DFT results

Crystal	Symmetry	Functional	Remark	Magnetic moment [Bohr magnetons per atom]	observed
L21 Ru₂MnGa	-	r2SCAN0	in its own antiferromagnetic order	0.00	-
Fe₃Al₂Si₃O₁₂	No. 230	revPBE+D3	D3 may have made this false	0.20	-
double perovskite Cs2NaFeCl6	Fm-3m	r2SCAN+rVV10	in its own antiferromagnetic order	0.00	-
triclinic copper(II) tungstate	-	r2SCAN+D3	in its own antiferromagnetic order	0.00	-
Ti2Ga	P63/mmc	PBE+D3	-	0.00	-
cubic lanthanum dihydride	-	revPBE+D3	-	0.00	-
orthorhombic perovskite sodium manganese trifluoride	-	HSE06	in its own antiferromagnetic order	0.00	-
1T-titanium ditelluride	-	LAK	-	0.00	-
orthorhombic Y-123	-	SCAN	in its own antiferromagnetic order	0.00	-
diyttrium carbide electride	-	r²SCAN	-	0.09	-
LaCoGe₃	No. 107	r²SCAN	-	0.00	-
KEuGeS₄	No. 4	PBEsol	-	0.86	-
GdAs	Fm-3m	r²SCAN	in its own antiferromagnetic order	0.00	-
Nb (niobium metal)	-	r2SCAN+rVV10	-	0.00	-
TmPt₃	No. 221	rev-vdW-DF2	4f moments left out	0.00	-
LiFePO4	Pnma	PBE	in its own antiferromagnetic order	0.00	saturation moment per atom = 0.6286 μB (orthorhombic olivine, single crystal, in a saturating field, 5 K, pulsed-field magnetization)
LiGdF₄ (gadolinium lithium fluoride)	No. 88	BEEF-vdW	in its own antiferromagnetic order	0.00	-
monoclinic tungsten dioxide	No. 14	RPBE	-	0.00	-
LaNi₁₂B₆	No. 36	vdW-DF2	-	0.00	-
tistarite (titanium sesquioxide)	-	PBEsol	-	0.00	-
C15 GdIr₂	-	BEEF-vdW	-	2.34	saturation moment per atom = 2.28 μB (cubic Laves)
Y₅Pb₃	No. 193	PBE0	-	0.00	-
LiCuVO₄ (lithium copper vanadate)	No. 74	r2SCAN+D4	in its own antiferromagnetic order	0.00	saturation moment per atom = 0.1643 μB (single crystal, in a saturating field, along c, 1.3 K, pulsed-field magnetisation)
β′-Ni₂TiAl	-	MS2	in its own antiferromagnetic order	0.00	-
HfRh	Pm-3m	PBE	-	0.00	-
BaEr₂CuO₅ (Er211)	No. 62	PBEsol	in its own antiferromagnetic order; 4f moments left out	0.00	-
LaFe₄Sb₁₂	No. 204	revTPSS	-	0.06	-
β-iron monoboride	-	rev-vdW-DF2	-	0.57	saturation moment per atom = 0.56 μB (extrapolated to 0 K)
Th₃Si₂	No. 127	r²SCAN	-	0.00	-
Cr₂O₃ (chromium(III) oxide)	No. 167	BLYP	in its own antiferromagnetic order	0.00	-
PbTaSe₂	No. 187	HSE06+D3	-	0.05	-
filled skutterudite PrFe₄P₁₂	-	revPBE+D3	4f moments left out	0.00	-